First-principles data

1. intermetallic TaV₂Mo₈ (C2/m): r2SCAN reflectance (λ = 450 nm) 58 %, reflectance (λ = 550 nm) 58 %, reflectance (λ = 633 nm) 60 %, reflectance (λ = 650 nm) 61 %
2. C₁₀H₁₄DyN₃O₁₀ (P-1): r²SCAN+rVV10 mean Bader charge on nitrogen atoms 0.13 e, mean Bader charge on hydrogen atoms 0.16 e, mean Bader charge on dysprosium atoms 2.28 e, mean Bader charge on carbon atoms 0.34 e, mean Bader charge on oxygen atoms -0.83 e
3. iron rhodium iodide (Fe₂RhI₈) (Cm): r²SCAN+U+rVV10 closest Fe–I contact distance 2.51 Å, closest Rh–I contact distance 2.68 Å
4. lanthanum iridium indium telluride (LaIrIn₂Te) (P4/mmm): r²SCAN+rVV10 closest Ir–In contact distance 2.57 Å, closest La–Ir contact distance 2.72 Å, closest La–Te contact distance 3.63 Å
5. ordered Na₀.₅Li₀.₅YS₂ (Imma): r2SCAN mean Bader charge on sodium atoms 0.86 e, mean Bader charge on lithium atoms 0.92 e, mean Bader charge on yttrium atoms 2.03 e, mean Bader charge on sulfur atoms -1.46 e
6. calcium plutonium selenide (Ca₄PuSe₅) (I4/mmm): r²SCAN+rVV10 average Bader volume per Ca atom 13.8 Å3, average Bader volume per Pu atom 22.8 Å3, average Bader volume per Se atom 36.1 Å3
7. cadmium diphosphide (Pna2₁): GW (G0W0@r²SCAN) calculated energy gap 2.16 eV; vs experiment: CdP2 (P43212): band gap = 2.02 eV (single crystal, 293 K)
8. Ca6MgNi (R-3m): r2SCAN partial DOS of Ca 3d states at E_F per eV and Ca atom 0.47, partial DOS of Ni 3d states at E_F per eV and Ni atom 0.13
9. Cu2O (Fd-3m): r2SCAN average Bader volume per Cu atom 25.0 Å3, average Bader volume per O atom 12.5 Å3
10. lithium plutonium oxide (Li₇PuO₆) (R3): r²SCAN+U E_form -2.33 eV/atom
11. intermetallic Ca₆AgGa₅ (Cmmm): r2SCAN average Bader volume per Ca atom 14.9 Å3, average Bader volume per Ag atom 33.6 Å3, average Bader volume per Ga atom 34.1 Å3
12. Cs3Pu2Cl9 (R-3c): r²SCAN+U magnetic moment per atom 0.71 μB per atom
13. manganese selenite (Pnma): r²SCAN+U closest Se–O contact distance 1.72 Å, closest Mn–O contact distance 2.17 Å
14. copper cobalt manganese oxide (CuCoMnO₄) (P4₁22): r²SCAN+U magnetic moment at the Cu site -0.28 μB, magnetic moment at the Co site 0.08 μB, magnetic moment at the Mn site 3.01 μB
15. Cu4AuGa2 (Immm): r2SCAN mean Bader charge on copper atoms -0.04 e, mean Bader charge on gold atoms -0.57 e, mean Bader charge on gallium atoms 0.36 e
16. rubidium hydrogen sulfate (P2₁/c): r2SCAN electron density-of-states effective mass 0.53 m₀, electron effective density of states (Nc) at room temperature 9.6e+18 cm^-3, energy separation to the next conduction band 0.80 eV, effective hole mass for density of states calculations 21 m₀, valence-band effective DOS at room temperature 2.4e+21 cm^-3, splitting of the top two valence bands 0.00 eV